DFT results

Compound	Symmetry	System	Functional	Remark	Result	measured
AgGaSTe	R3m	-	PBEsol	-	ΔH$_f$ -0.2 eV atom⁻¹	-
Pt2Si	I4/mmm	-1% biaxial strain in the (001) plane	PBEsol	without LO-TO splitting	maximum zone-center phonon frequency (no LO-TO splitting) 352 1/cm	-
La$_2$MnFeSi$_2$	P-4m2	-	SevenNet-l3i5 (machine-learned potential)	-	ΔH$_f$ -0.6 eV atom⁻¹	-
TiMoN$_2$	P-6	+0.8% biaxial strain in the (0001) plane	PBEsol	-	mean atomic volume 10 Å^3/atom	-
CuCrS2	R-3m	-	PET-OMat-S (machine-learned potential)	-	ΔH$_f$ -0.5 eV atom⁻¹	-
TiSi$_2$O$_6$	C2	-0.8% biaxial strain in the (001) plane	PBEsol	-	distance from titanium to the furthest atom in its first coordination sphere 1.809 Å	-
PbSiCSn	P3m1	-	RPBE	-	mean atomic volume 24 Å^3/atom	-
VCo$_2$PtSi$_2$	P2$_1$/m	-	PBEsol	-	mean Pt-site bond distance (CN = 5) 2.511 Å	-
B1 barium oxide	-	at 1 GPa	PBEsol	-	mean atomic volume 21 Å^3/atom	-
SrGeTi$_2$O$_6$	P4mm	-	PBE	doubtful: it includes the strain energy of another functional's geometry	ΔH$_f$ -2.7 eV atom⁻¹	-
Nb3WC2	Cm	+1% uniaxial strain along [001]	r2SCAN	-	density of states N(E) averaged over approximately E$_F$ ± 0.2 eV 0.388 states/eV per atom; E$_{strain}$ 1.519 meV/atom; σ (uniaxial, tension positive) 3.730 GPa	-
In3Au2CuSn6	P-3m1	-	PBE	-	theoretical band gap 0.0 eV	-
rock-salt cadmium sulphide	-	-	PBEsol+D3(BJ)	doubtful: it includes the strain energy of another functional's geometry	ΔE relative to the WZ phase 2.14 meV/atom	-
nickel(II) oxide	R-3m	+5.4% shear strain between [1-100] and [0001]	PBE	-	largest local spin magnetic moment μ$_{spin}$ 1.358 μB	unstrained NiO (rhombohedral, R-3m): ordered moment = 2 μB (for Ni, neutron diffraction)
strontium aluminum tantalate	P4/mmm	+1% biaxial strain in the (001) plane	PBEsol	doubtful	direction-averaged hole mass m$_h$ (harmonic mean) 1.237 m_0	-
titanium dioxide	P6$_4$22	-	AM05	-	electron band mass 1.15 m_0	TiO2 (anatase, I41/amd): electron mass = 1 m_e (smallest effective mass, slightly oxygen-deficient)
W$_2$V$_3$C$_5$	I-4m2	-	PET-MAD-S 1.6 (machine-learned potential)	-	bulk modulus 224 GPa	-
SnWS$_3$Se	Ima2	-	r2SCAN	-	density of states N(E) averaged over approximately E$_F$ ± 0.4 eV 0.362 states/eV per atom	-
ordered SnS$_{1.25}$Se$_{0.75}$	-	two-dimensional crystal	PW91	doubtful	electron affinity (EA) 5.2 eV	-
CoPt$_2$NiGe$_4$	Pm	-	PET-OMat-S (machine-learned potential)	-	ΔH$_f$ -0.4 eV atom⁻¹	-
HgTe	P3221	-	GLLB-SC	-	direction-averaged hole mass m$_h$ (harmonic mean) 0.667 m_0	HgTe (F-43m): hole mass = 0.5 m_e
PtCu$_4$	R-3m	-	WC	-	density of states N(E) averaged over approximately E$_F$ ± 0.2 eV 0.329 states/eV per atom	-
WV2CN2	Amm2	-	PET-OMat-S (machine-learned potential)	-	mean atomic volume 9 Å^3/atom	-
In2O	Pn-3m	-	PBEsol	-	frequency of the lowest Γ-point optical mode (negative values denote imaginary frequencies) -85.93 1/cm	-
PbSi4C5	R3m	-1.2% biaxial strain in the (0001) plane	PBE	-	electron band mass 0.38 m_0	-
YbC$_6$	P6$_3$/mmc	-1.5% biaxial strain in the (0001) plane	r2SCAN	-	density of states N(E) averaged over approximately E$_F$ ± 0.4 eV 0.306 states/eV per atom; E$_{strain}$ 11.98 meV/atom; mean in-plane stress (negative in compression) -12.59 GPa	-
MgAg$_6$	I4/mmm	-1% uniaxial strain along [100]	PBEsol	-	density of states N(E) averaged over approximately E$_F$ ± 0.2 eV 0.280 states/eV per atom; E$_{strain}$ 0.251 meV/atom; σ (uniaxial, tension positive) -0.663 GPa	-
ordered Ge$_{0.75}$Sn$_{0.25}$O$_2$	C2/m	-	r2SCAN	-	mean Sn-site bond distance (CN = 6) 2.034 Å	-
CrMnSe$_2$	P-3m1	at 5 GPa	PBE	not the ground state	lattice parameter a 3.715 Å; unit-cell parameter c 5.771 Å; ρ$_{calc}$ 6.375 g/cc; average nearest-neighbor distance 2.571 Å; shortest bond length from Cr to its first coordination sphere 2.557 Å; distance from chromium to the furthest atom in its first coordination sphere 2.886 Å	-
TiGeSiO$_6$	P2	-2.4% uniaxial strain along [001]	rigid-ion Morse (force field)	-	E$_{strain}$ 2.603 meV/atom; σ (uniaxial, tension positive) -2.059 GPa	-
BP	R-3m	-	PBE+D3(BJ)	-	mean atomic volume 11 Å^3/atom	BP (F-43m): volume = 11.68 Å³/atom (diffraction)
MoSeTe	P3m1	-1.5% biaxial strain in the (0001) plane	LDA	-	theoretical direct band gap 0.709 eV	-